First-principles data

Task: estimate the HSE06 hybrid DFT result for anticotunnite Li2O (+0.8% uniaxial strain parallel to [100]).
Answer: calculated energy gap 7.54 eV
Experimentally, unstrained Li2O (Fm-3m) has a band gap of 8.0 eV.

Task: estimate the rVV10 result for Sc2ZrS4 [Cmmm, orthorhombic].
Answer: volume per atom 20.1 Å^3/atom

Q: What does SOGGA give for LaCu4In [Cmmm]?
A: The volume per atom is 16.8 Å^3/atom.

Q: What does r2SCAN meta-GGA give for Ge5SiN8 [F-43m, cubic] ((111) biaxial strain, ε = -1.5%)?
A: The volume per atom is 9.4 Å^3/atom.

Task: estimate the DFT (PBEsol) result for CrB-type ScSi [Cmcm, orthorhombic] (-1% uniaxial strain parallel to [010]) (remark: without LO-TO splitting).
Answer: highest phonon wavenumber at q = 0 (without LO–TO splitting) 402 cm⁻¹

Task: estimate the DFT (PBEsol) result for Pb2Sn2HgS5 [Cm] (+1.5% biaxial strain in the (010) plane) (remark: without LO-TO splitting).
Answer: highest phonon wavenumber at q = 0 (without LO–TO splitting) 302 cm⁻¹

Task: estimate the rVV10 result for HfZrTiS6 [Cm, monoclinic] (-2.4% uniaxial strain parallel to [010]).
Answer: volume per atom 21.5 Å^3/atom

Q: What does DFT (PBEsol) give for In3GaN3Sb [Pmm2, orthorhombic] (remark: without LO-TO splitting)?
A: The highest phonon wavenumber at q = 0 (without LO–TO splitting) is 577 cm⁻¹.

Q: What does HSE06 hybrid DFT give for ZrSi [F-43m, cubic]?
A: The calculated energy gap is 0.44 eV.
Experiment gives ZrSi (B27, Pnma) a band gap of 0 eV (metallic, no gap).

Q: What does DFT (PBEsol) give for LiRu2Si [Fm-3m, cubic] (with the lattice vectors of LiCo2Si) (remark: without LO-TO splitting)?
A: The highest phonon wavenumber at q = 0 (without LO–TO splitting) is 652 cm⁻¹.

Task: estimate the r2SCAN meta-GGA result for TiMn3Au8 [Immm, orthorhombic].
Answer: average distance from Ti to its 10 nearest neighbors 2.809 Å

Task: estimate the DFT (PBEsol) result for Hf3CN2 [P-62m, hexagonal] (remark: doubtful).
Answer: electron-phonon resistivity at 300 K 71.2 μΩ-cm